Computed values

SnGe2O6 [Pbcn]
functional: r2SCAN meta-GGA
modulus of rigidity (G): 120 GPa
Young modulus: 308 GPa

In2GaSiS3 [P-3m1]
functional: r²SCAN with independent particles and HSE06's gap, where absorption reaches 1 per μm
optical absorption edge taken at α = 1 μm⁻¹: 1.57 eV

Ag5LaBa2Se6 [C2/m]
functional: r²SCAN+rVV10
net magnetization: 0.0 μB/atom

Mg2B2O5 (magnesium pyroborate) [P2_1/c]
functional: r2SCAN meta-GGA
bulk elastic modulus: 128 GPa

graftonite ferrous phosphate [P2_1/c]
functional: HSE06, on the structure from r²SCAN+U
high-frequency relative permittivity: 3.05

NaAsSeS [Cc]
functional: DD-r²SCANH with spin-orbit coupling
minimum direct energy gap less the fundamental gap with the dielectric-dependent hybrid DD-r²SCANH: 0.00 eV

Ga2SbSe2 [R-3m]
functional: r²SCAN+rVV10
net magnetization: 0.0 μB/atom

TiCu2K2S4 [P4_2/mcm]
functional: TASK
calculated energy gap: 2.2 eV
expt.: band gap 2.04 eV (optical absorption)

BeMgSi [F-43m], (100) slab
functional: r2SCAN meta-GGA
work function: 3.8 eV

ScPSe4 [C2/m]
functional: HSEsol
enthalpy of formation: -0.9 eV atom⁻¹

RuAl3 [I4/mmm]
functional: r2SCAN meta-GGA
enthalpy of formation: -0.4 eV atom⁻¹

WNb3 [Pmma], (201) slab
functional: r2SCAN meta-GGA
surface energy: 2.7 J/m^2